half-Heusler TiPtGe [F-43m, cubic]
functional: PET-OMAD-S (machine-learned potential)
bulk elastic modulus: 155 GPa

trigonal Hf3WAl2C2 [P3m1, trigonal]
functional: PET-MAD-S 1.6 (machine-learned potential)
remark: without LO-TO splitting
ω_max(Γ): 618 cm⁻¹

D022 TiAl3 [I4/mmm, tetragonal], at 9 GPa
functional: PBEsol
cell volume per atom: 15 Å³ per atom

AlAs, +0.8% biaxial strain parallel to (111)
functional: PBE+D3
cell volume per atom: 23 Å³ per atom
measured: unstrained AlAs (F-43m): volume = 22.67 Å³/atom (diffraction)

CdS [P63/mmc]
functional: PBEsol
isotropic shear modulus μ (Hill approximation): 15.97 GPa
E_VRH: 45.02 GPa
relative energy vs. the wurtzite polymorph: 129.7 meV atom⁻¹
Poisson's ratio (Hill): 0.409
vL (polycrystal): 4.174 km/s
measured: CdS (P63mc): Young's modulus = 42 GPa, longitudinal speed of sound = 4.47 km/s; CdS (hexagonal, P63mc): shear modulus = 15 GPa (polycrystal, 293 K), Poisson's ratio = 0.38 (293 K, polycrystal average from single-crystal data)

tetragonal NiZn
functional: PBEsol
intrinsic resistivity at 300 K: 4 μΩ-cm

WC-type ZrS
functional: GFN1-xTB (tight binding)
remark: without LO-TO splitting
ω_max(Γ): 213 cm⁻¹

tetragonal ordered Ga0.25Al0.75N [I-42m, tetragonal], (100) plane strained biaxially by -4.5%, remaining dimensions unchanged
functional: PBE
elastic strain energy: 64.20 meV atom⁻¹
half-trace of the in-plane stress tensor (compression negative): -22.79 GPa

rhombohedral Sc2InYN4 [R-3m, rhombohedral]
functional: PET-OMAD-S (machine-learned potential)
cell volume per atom: 12 Å³ per atom

GaP
functional: PBEsol
vL (polycrystal): 6.123 km/s
transverse elastic wave velocity in the polycrystal: 3.574 km/s
Debye temperature derived from elastic moduli: 434.2 K
measured: longitudinal speed of sound = 6.3 km/s, transverse speed of sound = 3.75 km/s, Debye temperature = 444 K (from elastic constants)

tetragonal ordered In0.5Al0.5Sb [P-4m2, tetragonal]
functional: vdW-DF-cx
me*: 0.03 mₑ

layered LiCoO2, at 5 GPa
functional: PBEsol
unit-cell parameter a: 2.795 Å
cell parameter along the c axis: 13.58 Å
theoretical density: 5.306 g/cm^3
mean nearest-neighbour (NN) spacing: 1.936 Å
shortest Co nearest-neighbour distance: 1.898 Å
distance from cobalt to the furthest atom in its first coordination sphere: 1.898 Å
measured: LiCoO2 (hexagonal layered, R-3m) at ambient pressure: a = 2.805, c = 14.06 Å; LiCoO2 (α-NaFeO2 type, R-3m) at ambient pressure: density = 5.2 g/cm³ (theoretical (fully dense) value)

hexagonal close-packed Tc
functional: PBEsol
average DOS within approximately ±0.2 eV of the Fermi level: 1.026 states/eV per atom
mean carrier speed at the Fermi energy: 5.310 10⁵ m/s
isotropic shear modulus μ (Hill approximation): 155.9 GPa
E_VRH: 404.1 GPa
elastic constant C11: 540.3 GPa
elastic constant C12: 241.0 GPa
measured: shear modulus = 123 GPa (hcp, polycrystal, 298 K), Young's modulus = 328 GPa (hcp, polycrystal, 78 K)

WC-type TaN, +0.75% uniaxial deformation along [1-100]
functional: PET-OMat-S (machine-learned potential)
cell volume per atom: 11 Å³ per atom
measured: unstrained TaN (P-6m2): volume = 10.78 Å³/atom (diffraction)

hexagonal ScCdGe [P63mc, hexagonal]
functional: SevenNet-l3i5 (machine-learned potential)
isotropic shear modulus μ (Hill approximation): 19.03 GPa
E_VRH: 52.34 GPa
elastic constant C11: 102.9 GPa
elastic constant C12: 81.29 GPa
elastic constant C13: 48.32 GPa
elastic constant C33: 84.81 GPa

trigonal TaRuCN [P3m1, trigonal]
functional: PBEsol
elastic constant C13: 177.2 GPa
elastic constant C33: 572.8 GPa
elastic constant C44: 83.19 GPa
direction-averaged Drude plasma frequency: 4.293 eV
ħω_p,ab: 4.704 eV
ωp ∥ c: 3.323 eV

epsilon-FeSi [P213, cubic], at 4 GPa
functional: PBE0
remark: doubtful
computed Eg^dir: 1.851 eV
measured: FeSi (cubic FeSi (B20), P213) at ambient pressure: smallest direct gap = 0.07 eV (single crystal, 7 K, spectroscopic ellipsometry)

marcasite-type RuP2 [Pnnm, orthorhombic]
functional: LDA
Debye temperature derived from elastic moduli: 665.0 K

rhombohedral TiVC2 [R-3m, rhombohedral]
functional: LDA
remark: doubtful: it includes the strain energy of another functional's geometry
formation energy: -0.7 eV/atom

ZnSe, at 1 GPa
functional: GW (G₀W₀@PBE)
computed band gap: 2.5 eV
measured: ZnSe (zincblende, F-43m) at ambient pressure: band gap = 2.67 eV

alpha-Li2O
functional: rigid-ion Morse (force field)
cell volume per atom: 8 Å³ per atom
measured: volume = 8.22 Å³/atom (diffraction)

trigonal MgZn2S3 [P3m1, trigonal]
functional: PET-OMAD-S (machine-learned potential)
formation energy: -1.0 eV/atom

Cu, +1.6% biaxial strain parallel to (001)
functional: PBEsol
bulk resistivity × MFP, basal plane: 6.537 10⁻¹⁶ Ω m²
ρ0 × λ (∥ c): 6.634 10⁻¹⁶ Ω m²
half-trace of the in-plane stress tensor (compression negative): 1.648 GPa

cubic NaGe3 [Pm-3m, cubic]
functional: PET-OMAD-S (machine-learned potential)
isotropic shear modulus μ (Hill approximation): 19.81 GPa
E_VRH: 52.78 GPa
elastic constant C11: 76.07 GPa
elastic constant C12: 40.64 GPa
elastic constant C44: 21.34 GPa
Poisson's ratio (Hill): 0.332

rhombohedral ordered Zr0.5Ti0.5Ge [R-3m, rhombohedral]
functional: PET-OMAD-S (machine-learned potential)
formation energy: -0.7 eV/atom

AlB2-type ScB2 [P6/mmm, hexagonal], at 6 GPa
functional: PBE
cell volume per atom: 10 Å³ per atom
measured: ScB2 (P6/mmm) at ambient pressure: volume = 10.08 Å³/atom (diffraction)

tetragonal Na2BeO2 [I4/mmm, tetragonal]
functional: PBE
remark: doubtful: it includes the strain energy of another functional's geometry
formation energy: -1.8 eV/atom

tetragonal NaMgAs [P4/nmm, tetragonal], +2% biaxial strain parallel to (001)
functional: PBEsol
remark: without LO-TO splitting
ω_max(Γ): 300 cm⁻¹

hcp Y [P63/mmc]
functional: PBEsol
bulk resistivity × MFP, basal plane: 13.98 10⁻¹⁶ Ω m²
ρ0 × λ (∥ c): 6.297 10⁻¹⁶ Ω m²

tetragonal Ta2AgAl5 [P4/mmm, tetragonal]
functional: PBEsol
cell volume per atom: 16 Å³ per atom

trigonal NbMoCSi [P3m1, trigonal], keeping the WMoCSi lattice
functional: PBEsol
remark: doubtful
intrinsic resistivity at 300 K: 88 μΩ-cm

rhombohedral Ti3W3Al2 [R32, rhombohedral]
functional: EAM (force field)
remark: without LO-TO splitting
ω_max(Γ): 361 cm⁻¹